As measured, unstrained ZrSiS (tetragonal PbFCl-type, P4/nmm) has a highest zone-centre phonon of 347 cm⁻¹ (single crystal, 300 K, Raman spectroscopy). According to GGA-PBEsol, ZrSiS (space group P4/nmm, No. 129) (-1.2% biaxial strain in the (001) plane) (remark: without LO-TO splitting) has a highest-frequency Γ mode without LO–TO splitting of 388 1/cm.
At the Stillinger-Weber (force field) level, the cadmium mercury zinc sulfide Cd2HgZn3S6 (space group P3m1, No. 156) (remark: without LO-TO splitting) shows a highest-frequency Γ mode without LO–TO splitting of 451 1/cm.
In experiments on unstrained NaCoO2 (alpha, three-layer hexagonal cell, R-3m), the highest zone-centre phonon is 586.4 cm⁻¹ (powder, 300 K, Raman). At the GGA-PBEsol level, O3-NaCoO2 (space group R-3m, No. 166) (-3% uniaxial strain along [0001]) (remark: without LO-TO splitting) shows a highest-frequency Γ mode without LO–TO splitting of 585 1/cm.
When unstrained ZnGeN2 (Pna21) is measured, the highest zone-centre phonon is 785.9 cm⁻¹ (single crystal, polarized micro-Raman). At the DFT-LDA level, ZnGeN2 (space group R3m) (-0.8% biaxial strain in the (0001) plane) (remark: without LO-TO splitting) shows a highest-frequency Γ mode without LO–TO splitting of 795 1/cm.